Simulation summary

Crystal  Space group  Case  Method  Volume per atom [Å³ per atom]  observed
cubic Er₆HMg₂₃  Fm3̄m  NSP calculation  r²SCAN  23.3  -
tetragonal Al₂OsRuSi  I4mm  -  r²SCAN  13.2  -
Ag6Be3Sn2MoTe11Br  Cm  -  r²SCAN+rVV10  29.3  -
Na8GdGa5Ge6O24(BH4)2  P-4  -  r²SCAN  14.3  -
orthorhombic BaO₂  Pnma  -  r²SCAN+rVV10  16.3  BaO2 (I4/mmm): volume = 16.33 Å³/atom (diffraction)
CdI2-type GeI₂  -  -  r²SCAN+rVV10  35.5  GeI2 (P-6m2): volume = 32.94 Å³/atom (diffraction)
rhombohedral Cu₂HO₃SSeY₂  R3m  -  r²SCAN+D4  14.6  -
V5B12  C2/m  -  r²SCAN  7.7  -